When Cu6SbVTe8 [P-4m2] is calculated with sX-LDA, the calculated band gap Eg is 0.00 eV.
When AgPdAu2In [P3m1] is calculated with HSE, the calculated band gap Eg is 0.00 eV.
We ran TPSSh on C4H5F3O3 [P-1] (at 4.5 GPa) and found that its calculated band gap Eg is 6.11 eV.
When Ti2WMoSe8 [Cm] is calculated with HSE, the calculated band gap Eg is 0.00 eV.
When Li2AgAsI6 [R-3] (at 6 GPa) is calculated with WC, the calculated band gap Eg is 1.69 eV.
We ran LDA on TiPtS2Te2 [P2/m] (remark: doubtful: it relaxed to a cell whose proportions differ from the given one's by over 8%) and found that its calculated band gap Eg is 0.00 eV.
When LuNi5 [P6/mmm] (+2% uniaxial strain along [0001]) is calculated with GGA-PBEsol, the calculated band gap Eg is 0.00 eV.
We ran r²SCAN on Zr8In4Cd3Ga [I4/mmm] (-1% uniaxial strain along [001]) and found that its calculated band gap Eg is 0.00 eV.
We ran HSE on Pt3Ni3Mg2 [Pmmm] (on the lattice of Pt3Ni3Zn2) and found that its calculated band gap Eg is 0.00 eV.
When Fe5CoNi2 [I4/mmm] (+2% biaxial strain in the (001) plane, other dimensions held) is calculated with GGA-PBEsol, the calculated band gap Eg is 0.00 eV.
We ran HSE on Cs3PSeS2 [Cm] (Cm order with 67% unlike pairs) and found that its calculated band gap Eg is 3.19 eV.
We ran HSE06+D3 on tungsten diselenide [P-6m2] (at 4 GPa) and found that its calculated band gap Eg is 1.65 eV. In experiments on WSe2 (P-6m2), the optical gap is 1.74 eV (film, 1 layer, 0 K, photoluminescence of the neutral exciton).